Relaxed structures from a DFT study of Ru on Y's site in Y2O3 (Ia-3)

They can include metastable forms and reference structures, such as a clean host or a free molecule. Learned potentials proposed many of the starting structures, and made any amorphous part.

A periodic cell (O48RuY31, charge +4, net moment 5 μB), relaxed in DD-RSH-CAM with forces of up to 0.32 eV/Å left:
80
Lattice="0 0 -10.6087 0 10.6087 0 10.6087 0 0" pbc="T T T"
Y 5.315 0.005 -10.606
Y 2.765 8.24 -10.594
Y 2.686 3.029 -10.534
O 9.174 9.491 -9.922
O 3.854 1.385 -9.558
O 6.811 3.917 -9.567
O 1.5 6.745 -9.534
O 0.993 9.713 -9.503
O 9.796 1.374 -9.405
O 1.054 3.858 -9.209
O 6.336 6.791 -9.248
O 4.143 9.123 -9.202
O 6.761 1.052 -9.131
O 3.925 4.248 -9.118
O 9.224 6.465 -9.136
Y 5.34 2.675 -8.293
Y 0.025 7.834 -8.239
Y 8.276 0.033 -7.862
Y 3.072 0.088 -7.886
Y 2.341 5.306 -7.927
Y 7.608 5.319 -7.944
Y 0.077 2.687 -7.587
Y 5.287 7.935 -7.597
O 1.402 1.013 -6.779
O 9.253 4.253 -6.817
O 3.916 6.364 -6.761
O 9.56 9.136 -6.789
O 6.698 9.575 -6.797
O 4.273 1.476 -6.687
O 6.37 3.831 -6.698
O 1.052 6.792 -6.678
O 9.149 1.388 -6.418
O 1.497 3.9 -6.352
O 6.776 6.698 -6.365
O 3.809 9.243 -6.334
Y 2.682 2.32 -5.281
Y 7.949 2.997 -5.324
Y 0.007 5.274 -5.305
Y 5.311 5.297 -5.3
Y 2.676 7.601 -5.261
Y 7.939 8.288 -5.332
Y 0.013 10.607 -5.29
Y 5.322 10.598 -5.285
O 6.819 1.356 -4.251
O 9.122 6.675 -4.277
O 3.839 3.902 -4.245
O 1.485 9.222 -4.111
O 1.075 1.48 -3.864
O 9.566 3.796 -3.925
O 4.25 6.768 -3.901
O 6.363 9.111 -3.907
O 9.223 9.55 -3.862
O 3.929 1.036 -3.797
O 6.701 4.235 -3.834
O 1.367 6.334 -3.809
Y 10.519 7.872 -3.065
Y 5.338 2.657 -2.996
Y 2.362 0.033 -2.71
Y 3.004 5.264 -2.662
Y 8.292 5.265 -2.682
Y 7.599 10.544 -2.677
Y 10.599 2.709 -2.322
Y 5.289 7.929 -2.325
O 1.387 4.184 -1.47
O 6.683 6.332 -1.502
O 3.852 9.54 -1.463
O 9.336 0.916 -1.353
O 6.417 1.462 -1.379
O 4.253 3.789 -1.364
O 9.572 6.749 -1.406
O 0.704 9.355 -1.235
O 9.13 3.88 -1.057
O 3.814 6.679 -1.035
O 6.784 9.205 -1.014
O 1.28 1.282 -0.812
Ru 10.556 0.226 -0.053
Y 7.891 7.516 -0.093
Y 7.911 2.327 -0.011
Y 0.01 5.293 -0.008
Y 5.306 5.276 -0.001

A periodic cell (O48RuY31, charge +3, net moment 4 μB), relaxed in DD-RSH-CAM with forces of up to 0.20 eV/Å left:
80
Lattice="0 0 -10.6087 0 10.6087 0 10.6087 0 0" pbc="T T T"
Y 7.966 2.274 -10.603
Y 2.722 3.108 -10.52
Ru 10.545 10.514 -10.535
O 9.285 9.34 -9.829
O 3.815 1.409 -9.604
O 6.829 3.906 -9.575
O 1.474 6.741 -9.566
O 9.795 1.247 -9.331
O 6.359 6.815 -9.251
O 1.21 9.762 -9.276
O 1.048 3.867 -9.211
O 4.16 9.143 -9.232
O 6.743 1.047 -9.136
O 3.94 4.284 -9.113
O 9.226 6.428 -9.148
Y 5.341 2.671 -8.301
Y 0.007 7.924 -8.317
Y 7.612 5.327 -7.961
Y 3.005 0.068 -7.942
Y 2.311 5.336 -7.93
Y 8.315 10.605 -7.927
Y 0.07 2.662 -7.596
Y 5.283 7.96 -7.621
O 9.242 4.247 -6.818
O 3.911 6.372 -6.778
O 9.558 9.133 -6.758
O 6.692 9.571 -6.815
O 1.394 1.045 -6.736
O 4.252 1.491 -6.708
O 6.362 3.829 -6.707
O 1.037 6.811 -6.703
O 9.13 1.384 -6.428
O 6.77 6.696 -6.37
O 3.798 9.249 -6.362
O 1.483 3.92 -6.348
Y 5.312 0.003 -5.315
Y 2.675 2.316 -5.282
Y 7.938 2.998 -5.341
Y 5.301 5.303 -5.313
Y 10.598 5.32 -5.323
Y 2.661 7.607 -5.294
Y 7.933 8.296 -5.337
Y 10.593 10.607 -5.311
O 6.811 1.368 -4.251
O 9.115 6.698 -4.257
O 3.836 3.91 -4.242
O 1.473 9.214 -4.199
O 9.557 3.809 -3.929
O 4.24 6.774 -3.918
O 6.356 9.128 -3.917
O 9.215 9.56 -3.859
O 3.913 1.028 -3.811
O 1.053 1.469 -3.82
O 6.69 4.242 -3.844
O 1.359 6.35 -3.805
Y 5.331 2.653 -2.995
Y 10.543 7.939 -3.009
Y 2.999 5.289 -2.666
Y 8.27 5.298 -2.683
Y 7.608 10.548 -2.67
Y 2.309 10.565 -2.74
Y 10.536 2.725 -2.37
Y 5.269 7.947 -2.321
O 1.375 4.114 -1.49
O 6.686 6.368 -1.503
O 3.848 9.568 -1.488
O 6.455 1.472 -1.381
O 4.272 3.828 -1.366
O 9.557 6.748 -1.402
O 9.451 0.835 -1.286
O 0.801 9.328 -1.231
O 9.116 3.869 -1.073
O 3.789 6.702 -1.04
O 6.749 9.218 -1.049
O 1.386 1.191 -0.642
Y 7.925 7.584 -0.074
Y 5.297 0.002 -0.007
Y 5.329 5.321 -0.008
Y 10.599 5.301 -0.005
Y 2.65 8.328 -0.016

A periodic cell (O48RuY31, charge +2, net moment 3 μB), relaxed in DD-RSH-CAM:
80
Lattice="0 0 -10.6087 0 10.6087 0 10.6087 0 0" pbc="T T T"
Y 7.962 2.262 -10.596
Y 2.659 3.008 -10.548
O 9.312 9.354 -9.807
O 3.859 1.396 -9.567
O 6.817 3.907 -9.57
O 1.479 6.752 -9.57
O 9.804 1.295 -9.357
O 1.254 9.803 -9.315
O 1.042 3.859 -9.215
O 6.357 6.808 -9.247
O 4.172 9.135 -9.232
O 6.752 1.041 -9.131
O 3.917 4.255 -9.122
O 9.228 6.434 -9.139
Y 5.331 2.666 -8.303
Y 0.015 7.963 -8.349
Y 3.007 0.063 -7.951
Y 7.614 5.325 -7.959
Y 8.345 10.591 -7.966
Y 2.307 5.332 -7.945
Y 0.062 2.66 -7.602
Y 5.283 7.957 -7.617
O 1.395 1.044 -6.751
O 9.243 4.249 -6.811
O 3.91 6.366 -6.779
O 9.568 9.129 -6.755
O 6.701 9.568 -6.82
O 4.255 1.489 -6.693
O 6.365 3.832 -6.7
O 1.04 6.819 -6.704
O 9.134 1.379 -6.438
O 1.488 3.918 -6.355
O 6.774 6.696 -6.368
O 3.799 9.244 -6.362
Y 5.303 -0.001 -5.306
Y 10.607 0.001 -5.306
Y 2.666 2.308 -5.279
Y 7.956 2.994 -5.327
Y 5.303 5.303 -5.307
Y 10.607 5.305 -5.307
Y 2.651 7.615 -5.286
Y 7.941 8.3 -5.336
O 6.807 1.364 -4.252
O 9.118 6.691 -4.257
O 3.831 3.911 -4.245
O 1.471 9.229 -4.177
O 1.04 1.48 -3.858
O 9.567 3.79 -3.91
O 4.242 6.775 -3.915
O 6.353 9.118 -3.92
O 9.211 9.563 -3.862
O 3.905 1.041 -3.792
O 6.696 4.243 -3.836
O 1.363 6.358 -3.803
Y 5.324 2.652 -2.997
Y 10.545 7.947 -3.011
Y 2.993 5.285 -2.654
Y 8.299 5.275 -2.669
Y 7.599 10.546 -2.663
Y 2.261 0.015 -2.648
Y 10.59 2.644 -2.265
Y 5.274 7.942 -2.311
O 1.378 4.173 -1.476
O 6.69 6.354 -1.492
O 3.855 9.568 -1.482
O 6.433 1.472 -1.382
O 4.248 3.799 -1.367
O 9.562 6.749 -1.399
O 9.353 0.805 -1.298
O 0.802 9.313 -1.257
O 9.128 3.857 -1.043
O 3.79 6.701 -1.043
O 6.748 9.212 -1.048
O 1.294 1.254 -0.807
Y 7.947 7.6 -0.065
Ru -0.001 0 -0.002
Y 5.304 -0.001 -0.002
Y 0 5.305 -0.003
Y 5.304 5.303 -0.003
Y 2.644 8.346 -0.02

A periodic cell (O48RuY31, charge +1, net moment 2 μB), relaxed in DD-RSH-CAM with forces of up to 0.15 eV/Å left:
80
Lattice="0 0 -10.6087 0 10.6087 0 10.6087 0 0" pbc="T T T"
Y 7.976 2.259 -10.596
Y 2.643 2.994 -10.568
O 9.273 9.329 -9.731
O 3.847 1.391 -9.569
O 6.811 3.912 -9.567
O 1.478 6.733 -9.571
O 9.729 1.335 -9.332
O 1.279 9.728 -9.276
O 1.04 3.848 -9.22
O 6.359 6.809 -9.243
O 4.196 9.136 -9.231
O 6.732 1.04 -9.132
O 3.915 4.254 -9.125
O 9.227 6.414 -9.138
Y 0.015 7.978 -8.352
Y 5.324 2.662 -8.308
Y 2.993 0.041 -7.968
Y 7.612 5.321 -7.962
Y 8.348 10.594 -7.981
Y 2.301 5.324 -7.95
Y 0.042 2.643 -7.616
Y 5.286 7.959 -7.614
O 1.391 1.042 -6.762
O 9.239 4.249 -6.811
O 3.913 6.36 -6.781
O 6.697 9.564 -6.815
O 4.253 1.486 -6.695
O 6.36 3.83 -6.697
O 1.043 6.812 -6.699
O 9.566 9.129 -6.736
O 9.134 1.38 -6.416
O 1.486 3.916 -6.357
O 6.778 6.694 -6.364
O 3.799 9.24 -6.362
Y -0.001 -0.001 -5.308
Y 5.303 -0.001 -5.307
Y 2.661 2.303 -5.286
Y 7.958 2.997 -5.324
Y 5.304 5.304 -5.306
Y 10.607 5.304 -5.307
Y 2.648 7.612 -5.29
Y 7.946 8.305 -5.326
O 6.807 1.369 -4.251
O 9.121 6.691 -4.258
O 3.828 3.915 -4.25
O 1.472 9.228 -4.197
O 1.04 1.478 -3.877
O 9.563 3.796 -3.914
O 4.246 6.778 -3.917
O 6.353 9.122 -3.92
O 9.216 9.568 -3.852
O 3.911 1.044 -3.799
O 6.693 4.247 -3.832
O 1.367 6.36 -3.802
Y 5.32 2.649 -2.999
Y 10.563 7.965 -2.998
Y 2.995 5.287 -2.651
Y 8.304 5.285 -2.664
Y 2.259 0.014 -2.633
Y 7.613 10.565 -2.646
Y 10.591 2.631 -2.262
Y 5.283 7.946 -2.307
O 1.379 4.194 -1.475
O 6.691 6.354 -1.488
O 3.875 9.568 -1.481
O 6.412 1.473 -1.383
O 4.247 3.799 -1.371
O 9.566 6.759 -1.394
O 9.325 0.883 -1.341
O 0.881 9.272 -1.284
O 9.128 3.876 -1.043
O 3.795 6.697 -1.047
O 6.758 9.217 -1.044
O 1.331 1.277 -0.88
Y 5.303 0 -0.003
Ru 10.606 -0.001 -0.004
Y 5.302 5.304 -0.003
Y 10.607 5.304 -0.002
Y 7.965 7.614 -0.046
Y 2.63 8.349 -0.016

A periodic cell (O48RuY31, net moment 1 μB), relaxed in DD-RSH-CAM with forces of up to 0.13 eV/Å left:
80
Lattice="0 0 -10.6087 0 10.6087 0 10.6087 0 0" pbc="T T T"
Y 7.999 2.245 -10.598
Y 2.637 2.982 -10.592
O 9.22 9.291 -9.689
O 3.842 1.389 -9.57
O 6.805 3.91 -9.57
O 1.478 6.719 -9.577
O 9.64 1.42 -9.267
O 1.047 3.843 -9.226
O 6.357 6.8 -9.243
O 4.221 9.133 -9.234
O 1.318 9.676 -9.233
O 6.711 1.036 -9.134
O 3.916 4.253 -9.13
O 9.226 6.387 -9.144
Y 0.011 7.996 -8.37
Y 5.318 2.654 -8.317
Y 2.987 0.022 -7.984
Y 2.298 5.319 -7.96
Y 7.608 5.312 -7.97
Y 8.359 10.601 -8.007
Y 0.018 2.634 -7.627
Y 5.294 7.962 -7.619
O 1.389 1.043 -6.773
O 9.231 4.251 -6.808
O 3.917 6.355 -6.79
O 6.694 9.56 -6.811
O 4.254 1.482 -6.698
O 6.356 3.822 -6.698
O 1.045 6.806 -6.706
O 9.568 9.128 -6.73
O 9.133 1.377 -6.386
O 1.489 3.921 -6.358
O 6.781 6.688 -6.366
O 3.805 9.232 -6.367
Y 2.655 2.295 -5.295
Y 7.963 2.994 -5.32
Y 5.304 5.301 -5.311
Y 10.608 5.302 -5.313
Y 2.646 7.608 -5.303
Y 7.952 8.306 -5.329
Y -0.001 10.605 -5.311
Y 5.304 10.604 -5.311
O 6.802 1.37 -4.257
O 3.826 3.914 -4.257
O 9.117 6.681 -4.267
O 1.474 9.226 -4.24
O 1.04 1.473 -3.893
O 9.564 3.797 -3.918
O 4.251 6.779 -3.926
O 6.354 9.118 -3.925
O 3.913 1.043 -3.813
O 6.69 4.247 -3.834
O 1.377 6.349 -3.816
O 9.219 9.557 -3.85
Y 5.315 2.64 -3.004
Y 10.593 7.965 -2.996
Y 3.001 5.291 -2.653
Y 8.308 5.284 -2.665
Y 2.249 0.001 -2.615
Y 7.62 10.58 -2.641
Y 10.596 2.604 -2.255
Y 5.289 7.948 -2.307
O 1.382 4.214 -1.482
O 6.69 6.349 -1.493
O 3.899 9.568 -1.49
O 9.288 0.927 -1.392
O 6.386 1.468 -1.39
O 4.251 3.801 -1.381
O 9.56 6.759 -1.399
O 0.971 9.179 -1.361
O 3.804 6.692 -1.052
O 6.765 9.213 -1.054
O 9.132 3.885 -1.046
O 1.384 1.31 -0.933
Y 0.001 5.302 -0.008
Y 5.304 5.3 -0.007
Y 7.971 7.62 -0.033
Y 2.608 8.357 -0.029
Y 5.303 10.605 -0.007
Ru 10.607 10.603 -0.009

A periodic cell (O48RuY31, charge -1), relaxed in DD-RSH-CAM with forces of up to 0.11 eV/Å left:
80
Lattice="0 0 -10.6087 0 10.6087 0 10.6087 0 0" pbc="T T T"
Y 8.012 2.248 -10.605
Y 2.627 2.977 -10.599
O 3.841 1.39 -9.561
O 6.796 3.914 -9.563
O 1.478 6.699 -9.572
O 9.133 9.228 -9.589
O 9.585 1.474 -9.229
O 1.049 3.841 -9.222
O 6.355 6.792 -9.234
O 4.247 9.136 -9.226
O 6.697 1.04 -9.133
O 3.924 4.26 -9.121
O 9.223 6.356 -9.142
O 1.38 9.585 -9.137
Y 0.002 8.013 -8.364
Y 5.313 2.65 -8.314
Y 2.975 0.013 -7.984
Y 2.295 5.314 -7.961
Y 7.614 5.308 -7.97
Y 8.357 10.6 -8.018
Y 0.013 2.628 -7.634
Y 5.304 7.969 -7.619
O 1.389 1.049 -6.769
O 9.229 4.251 -6.796
O 3.919 6.36 -6.789
O 6.692 9.563 -6.798
O 4.258 1.49 -6.684
O 6.357 3.824 -6.691
O 1.046 6.797 -6.698
O 9.571 9.132 -6.701
O 9.137 1.383 -6.363
O 1.489 3.925 -6.351
O 6.782 6.687 -6.359
O 3.813 9.23 -6.36
Y 5.304 -0.001 -5.306
Y 10.607 0.001 -5.305
Y 2.648 2.297 -5.295
Y 7.967 2.991 -5.31
Y 0 5.305 -5.307
Y 5.301 5.303 -5.308
Y 2.639 7.614 -5.304
Y 7.958 8.312 -5.321
O 6.793 1.378 -4.254
O 3.824 3.92 -4.253
O 9.116 6.683 -4.262
O 1.469 9.224 -4.254
O 1.037 1.477 -3.911
O 9.56 3.812 -3.918
O 4.25 6.784 -3.923
O 6.349 9.116 -3.927
O 3.913 1.046 -3.814
O 6.688 4.251 -3.828
O 1.377 6.357 -3.817
O 9.217 9.556 -3.843
Y 5.306 2.64 -2.996
Y 10.598 7.98 -2.978
Y 8.312 5.292 -2.651
Y 2.247 0.006 -2.597
Y 2.991 5.3 -2.644
Y 7.632 10.598 -2.632
Y 10.601 2.596 -2.252
Y 5.29 7.959 -2.298
O 9.226 1.024 -1.477
O 1.383 4.249 -1.472
O 6.683 6.349 -1.494
O 3.909 9.572 -1.48
O 6.356 1.469 -1.386
O 4.25 3.813 -1.381
O 9.555 6.769 -1.392
O 1.021 9.135 -1.384
O 6.767 9.219 -1.055
O 1.473 1.381 -1.025
O 9.131 3.909 -1.039
O 3.811 6.692 -1.049
Ru -0.001 0.002 -0.001
Y 0 5.306 -0.003
Y 5.304 5.303 -0.004
Y 7.979 7.633 -0.012
Y 2.593 8.359 -0.012
Y 5.304 10.606 0

A periodic cell (O48RuY31, charge -2, net moment 3 μB), relaxed in DD-RSH-CAM with forces of up to 0.12 eV/Å left:
80
Lattice="0 0 -10.6087 0 10.6087 0 10.6087 0 0" pbc="T T T"
Y 2.618 2.979 -10.579
Y 7.954 7.611 -10.586
Y 2.644 8.301 -10.607
Y 5.319 10.604 -10.604
Ru 0.449 0.495 -10.131
O 3.862 1.393 -9.558
O 6.777 3.919 -9.573
O 1.479 6.69 -9.558
O 8.893 9.074 -9.322
O 9.45 1.604 -9.194
O 1.04 3.871 -9.21
O 6.333 6.762 -9.218
O 4.296 9.142 -9.206
O 6.681 1.053 -9.128
O 3.919 4.259 -9.109
O 9.223 6.294 -9.13
O 1.44 9.477 -9.045
Y 5.317 2.649 -8.317
Y 10.562 7.988 -8.322
Y 2.993 0.025 -7.969
Y 8.295 0.006 -7.965
Y 2.286 5.32 -7.962
Y 7.611 5.283 -7.968
Y 0.038 2.609 -7.624
Y 5.319 7.97 -7.604
O 9.227 4.248 -6.788
O 3.929 6.354 -6.789
O 6.688 9.573 -6.766
O 1.41 1.038 -6.723
O 4.264 1.496 -6.684
O 6.356 3.819 -6.68
O 1.035 6.783 -6.696
O 9.58 9.129 -6.635
O 1.497 3.916 -6.353
O 6.797 6.684 -6.352
O 3.827 9.223 -6.352
O 9.148 1.396 -6.323
Y 2.648 2.289 -5.284
Y 7.975 3.002 -5.295
Y 5.309 5.309 -5.299
Y 10.606 5.3 -5.32
Y 2.64 7.605 -5.323
Y 7.968 8.314 -5.294
Y 5.297 10.606 -5.302
Y 10.608 10.607 -5.287
O 6.769 1.388 -4.273
O 3.82 3.93 -4.252
O 9.117 6.673 -4.275
O 1.475 9.216 -4.318
O 1.045 1.48 -3.928
O 9.572 3.84 -3.925
O 4.256 6.795 -3.923
O 6.339 9.114 -3.933
O 3.918 1.035 -3.828
O 6.686 4.254 -3.815
O 1.389 6.331 -3.845
O 9.219 9.55 -3.802
Y 5.283 2.641 -3
Y 0.022 7.956 -2.994
Y 7.616 0.021 -2.648
Y 3.003 5.314 -2.634
Y 8.314 5.316 -2.646
Y 2.292 10.561 -2.627
Y 0.008 2.642 -2.311
Y 5.315 7.964 -2.294
O 9.083 1.275 -1.694
O 1.395 4.297 -1.462
O 6.673 6.336 -1.493
O 1.27 8.911 -1.525
O 3.975 9.576 -1.477
O 6.288 1.474 -1.389
O 4.255 3.824 -1.384
O 9.549 6.806 -1.389
O 1.615 1.452 -1.178
O 6.804 9.22 -1.056
O 9.126 3.979 -1.034
O 3.84 6.684 -1.039
Y 7.969 2.302 -0.057
Y 0 5.322 -0.003
Y 5.297 5.293 -0.001

A periodic cell (O48RuY31, charge -3, net moment 2 μB), relaxed in DD-RSH-CAM:
80
Lattice="0 0 -10.6087 0 10.6087 0 10.6087 0 0" pbc="T T T"
Y 7.944 7.606 -10.588
Y 2.632 8.31 -10.593
Y 5.334 10.605 -10.608
Y 2.56 2.932 -10.51
Ru 0.578 0.588 -10.027
O 3.954 1.421 -9.595
O 6.777 3.918 -9.579
O 1.476 6.696 -9.566
O 8.877 9.067 -9.325
O 9.405 1.631 -9.161
O 1.013 3.956 -9.187
O 6.319 6.763 -9.222
O 4.295 9.158 -9.219
O 6.696 1.044 -9.133
O 3.911 4.258 -9.095
O 9.206 6.294 -9.143
O 1.449 9.404 -8.977
Y 5.331 2.647 -8.326
Y 10.552 7.988 -8.317
Y 8.309 0.016 -7.976
Y 2.933 0.099 -8.048
Y 2.282 5.332 -7.962
Y 7.611 5.282 -7.969
Y 0.099 2.562 -7.676
Y 5.303 7.992 -7.61
O 9.217 4.267 -6.781
O 3.93 6.362 -6.786
O 6.686 9.577 -6.772
O 1.422 1.014 -6.654
O 4.258 1.515 -6.696
O 6.361 3.824 -6.678
O 1.03 6.779 -6.691
O 9.573 9.126 -6.629
O 1.515 3.912 -6.35
O 6.789 6.689 -6.355
O 9.158 1.39 -6.314
O 3.827 9.217 -6.343
Y 10.605 0.001 -5.275
Y 2.647 2.284 -5.276
Y 7.992 2.999 -5.307
Y 5.307 5.308 -5.302
Y 10.607 5.281 -5.33
Y 2.64 7.611 -5.327
Y 7.959 8.312 -5.3
Y 5.279 10.607 -5.328
O 6.763 1.388 -4.289
O 9.111 6.665 -4.283
O 1.465 9.206 -4.316
O 3.824 3.931 -4.247
O 1.043 1.476 -3.913
O 9.577 3.836 -3.922
O 4.254 6.789 -3.919
O 6.326 9.111 -3.944
O 3.918 1.029 -3.831
O 6.689 4.254 -3.82
O 1.387 6.32 -3.846
O 9.209 9.536 -3.799
Y 5.281 2.64 -2.998
Y 0.02 7.944 -3.003
Y 7.606 0.02 -2.664
Y 2.998 5.303 -2.617
Y 8.312 5.31 -2.65
Y 2.293 10.551 -2.622
Y 0.017 2.633 -2.299
Y 5.309 7.96 -2.296
O 9.067 1.284 -1.73
O 6.664 6.326 -1.497
O 1.283 8.878 -1.543
O 3.981 9.574 -1.483
O 6.294 1.467 -1.402
O 4.267 3.829 -1.392
O 1.389 4.294 -1.45
O 9.535 6.809 -1.399
O 1.634 1.446 -1.204
O 6.809 9.21 -1.073
O 9.125 3.981 -1.036
O 3.836 6.686 -1.032
Y 7.987 2.294 -0.057
Y 0.001 5.334 -0.003
Y 5.28 5.279 -0.002

A periodic cell (O48RuY31, charge -4, net moment 1 μB), relaxed in DD-RSH-CAM:
80
Lattice="0 0 -10.6087 0 10.6087 0 10.6087 0 0" pbc="T T T"
Y 10.597 5.297 -10.6
Y 7.947 7.594 -10.581
Y 2.618 8.305 -10.573
Y 2.516 2.935 -10.474
Ru 0.376 1.218 -10.298
O 3.945 1.409 -9.585
O 6.784 3.904 -9.571
O 1.467 6.673 -9.597
O 8.857 9.036 -9.302
O 6.316 6.752 -9.212
O 4.332 9.156 -9.227
O 6.696 1.027 -9.136
O 9.373 1.646 -9.089
O 0.999 4.051 -9.094
O 3.92 4.263 -9.083
O 9.195 6.274 -9.142
O 1.548 9.268 -8.874
Y 5.33 2.632 -8.333
Y 10.568 7.987 -8.314
Y 2.888 0.089 -8.068
Y 8.319 0.001 -7.975
Y 7.607 5.273 -7.964
Y 2.29 5.356 -7.956
Y 0.113 2.592 -7.663
Y 5.307 7.995 -7.61
O 9.215 4.274 -6.764
O 3.946 6.375 -6.773
O 6.688 9.571 -6.77
O 1.408 1.019 -6.665
O 4.26 1.511 -6.694
O 6.359 3.815 -6.675
O 1.036 6.771 -6.677
O 9.571 9.125 -6.621
O 9.148 1.383 -6.283
O 1.527 3.92 -6.311
O 6.795 6.683 -6.349
O 3.834 9.222 -6.338
Y 5.279 0.002 -5.34
Y 10.599 0.008 -5.268
Y 2.646 2.275 -5.276
Y 8.002 3 -5.288
Y 0.006 5.273 -5.309
Y 5.31 5.302 -5.301
Y 2.645 7.611 -5.327
Y 7.964 8.308 -5.3
O 6.753 1.387 -4.302
O 3.827 3.923 -4.251
O 9.121 6.671 -4.288
O 1.46 9.195 -4.335
O 6.321 9.099 -3.952
O 1.057 1.456 -3.913
O 9.579 3.844 -3.914
O 4.261 6.785 -3.917
O 3.934 1.023 -3.843
O 6.688 4.256 -3.821
O 1.398 6.319 -3.843
O 9.207 9.525 -3.801
Y 5.283 2.641 -2.998
Y 0.026 7.938 -2.998
Y 7.581 0.009 -2.681
Y 8.314 5.31 -2.654
Y 3.013 5.303 -2.607
Y 2.33 10.518 -2.641
Y 5.312 7.947 -2.286
Y 0.05 2.603 -2.233
O 9.018 1.291 -1.819
O 1.313 8.846 -1.565
O 6.667 6.325 -1.492
O 4.002 9.553 -1.487
O 6.286 1.463 -1.407
O 4.3 3.846 -1.408
O 1.403 4.319 -1.448
O 9.537 6.813 -1.395
O 1.77 1.401 -1.243
O 9.062 4.014 -1.054
O 6.814 9.203 -1.074
O 3.851 6.676 -1.023
Y 8.028 2.286 -0.08
Y 5.331 0 0.001
Y 5.288 5.264 0

A periodic cell (O48RuY31, charge -5, net moment 2 μB), relaxed in DD-RSH-CAM:
80
Lattice="0 0 -10.6087 0 10.6087 0 10.6087 0 0" pbc="T T T"
Y 5.281 5.257 -10.595
Y 7.943 7.581 -10.576
Y 2.636 8.296 -10.588
Y 2.51 2.933 -10.475
Ru 0.362 1.223 -10.307
O 3.941 1.402 -9.59
O 6.776 3.885 -9.563
O 1.477 6.662 -9.612
O 8.861 9.037 -9.298
O 6.308 6.745 -9.208
O 4.332 9.152 -9.236
O 6.689 1.013 -9.125
O 9.363 1.642 -9.09
O 0.997 4.048 -9.097
O 3.914 4.243 -9.067
O 9.199 6.272 -9.148
O 1.554 9.251 -8.868
Y 5.329 2.628 -8.319
Y 10.564 7.979 -8.305
Y 2.884 0.085 -8.07
Y 7.612 5.261 -7.967
Y 2.303 5.351 -7.957
Y 8.31 10.591 -7.954
Y 0.112 2.585 -7.666
Y 5.31 7.991 -7.621
O 9.228 4.255 -6.775
O 3.96 6.389 -6.765
O 6.681 9.564 -6.761
O 1.404 1.012 -6.665
O 4.242 1.525 -6.701
O 6.377 3.822 -6.662
O 1.045 6.759 -6.695
O 9.571 9.108 -6.611
O 6.817 6.689 -6.431
O 3.823 9.235 -6.353
O 9.149 1.372 -6.287
O 1.543 3.91 -6.331
Y 5.275 0.016 -5.349
Y 2.648 2.288 -5.276
Y 7.998 2.987 -5.286
Y 0.021 5.265 -5.316
Y 2.64 7.614 -5.339
Y 10.583 10.597 -5.267
Y 5.392 5.386 -5.217
Y 7.898 8.246 -5.222
O 6.75 1.389 -4.309
O 9.228 6.672 -4.336
O 1.456 9.198 -4.332
O 3.834 3.937 -4.231
O 3.918 1.032 -3.85
O 1.044 1.467 -3.921
O 9.576 3.85 -3.925
O 4.177 6.809 -3.909
O 6.265 9.208 -3.949
O 6.694 4.173 -3.798
O 1.4 6.309 -3.845
O 9.189 9.514 -3.785
Y 5.273 2.637 -2.992
Y 0.03 7.931 -3.009
Y 7.569 0.012 -2.683
Y 8.257 5.38 -2.713
Y 3 5.304 -2.608
Y 2.337 10.513 -2.643
Y 5.387 7.884 -2.343
Y 0.03 2.621 -2.248
O 9.023 1.29 -1.814
O 1.315 8.849 -1.561
O 4.013 9.548 -1.507
O 6.289 1.457 -1.4
O 4.28 3.832 -1.393
O 1.392 4.315 -1.45
O 6.671 6.275 -1.384
O 9.53 6.826 -1.41
O 1.757 1.399 -1.249
O 9.04 4.027 -1.069
O 6.828 9.188 -1.081
O 3.858 6.667 -1.027
Y 8.025 2.296 -0.086
Y 10.581 5.293 -0.005
Y 5.328 10.591 -0.012

A periodic cell (O48RuY31, charge -2, net moment 1 μB), relaxed in DD-RSH-CAM:
80
Lattice="0 0 -10.6087 0 10.6087 0 10.6087 0 0" pbc="T T T"
O 3.817 1.391 -9.556
O 6.76 3.93 -9.568
O 1.48 6.671 -9.573
O 9.047 9.216 -9.493
O 1.052 3.832 -9.217
O 6.357 6.792 -9.228
O 4.294 9.141 -9.215
O 6.638 1.03 -9.129
O 3.916 4.259 -9.122
O 9.22 6.342 -9.141
O 1.436 9.496 -9.091
O 9.315 1.752 -9.045
Y 10.601 8.02 -8.356
Y 5.3 2.647 -8.315
Y 8.33 0.051 -7.997
Y 2.289 5.313 -7.965
Y 7.609 5.292 -7.973
Y 2.976 10.607 -7.988
Y 10.598 2.655 -7.602
Y 5.317 7.976 -7.611
O 1.389 1.053 -6.782
O 9.22 4.277 -6.767
O 3.928 6.352 -6.799
O 6.694 9.575 -6.785
O 4.256 1.495 -6.682
O 6.349 3.822 -6.686
O 1.039 6.792 -6.704
O 9.567 9.137 -6.689
O 6.791 6.686 -6.361
O 3.827 9.223 -6.359
O 9.14 1.393 -6.277
O 1.501 3.936 -6.336
Y 5.304 0.001 -5.309
Y 2.641 2.285 -5.292
Y 7.967 3.003 -5.289
Y 0 5.302 -5.307
Y 5.303 5.305 -5.305
Y 2.638 7.605 -5.327
Y 7.963 8.322 -5.319
Y -0.001 10.607 -5.307
O 6.779 1.385 -4.254
O 3.816 3.922 -4.255
O 9.107 6.67 -4.279
O 1.467 9.215 -4.338
O 1.037 1.469 -3.923
O 9.565 3.815 -3.91
O 4.255 6.789 -3.927
O 6.348 9.115 -3.932
O 3.913 1.031 -3.83
O 6.678 4.254 -3.814
O 1.387 6.33 -3.847
O 9.217 9.556 -3.831
Y 5.286 2.632 -3.002
Y 0.009 7.952 -3.013
Y 7.63 0 -2.626
Y 2.998 5.314 -2.642
Y 8.317 5.297 -2.649
Y 2.276 10.558 -2.615
Y 0.007 2.589 -2.257
Y 5.309 7.961 -2.298
O 1.298 8.85 -1.573
O 9.168 1.116 -1.525
O 1.386 4.269 -1.472
O 6.69 6.347 -1.491
O 3.97 9.578 -1.486
O 6.314 1.469 -1.399
O 4.25 3.817 -1.385
O 9.555 6.777 -1.397
O 1.556 1.39 -1.117
O 6.79 9.218 -1.056
O 9.125 3.939 -1.042
O 3.846 6.679 -1.046
Y 5.302 0.001 -0.003
Ru 10.606 0.001 0.001
Y 7.973 2.298 -0.002
Y 2.62 2.971 -0.002
Y 5.302 5.305 -0.002
Y 10.606 5.304 -0.002
Y 7.985 7.636 -0.005
Y 2.635 8.311 -0.002
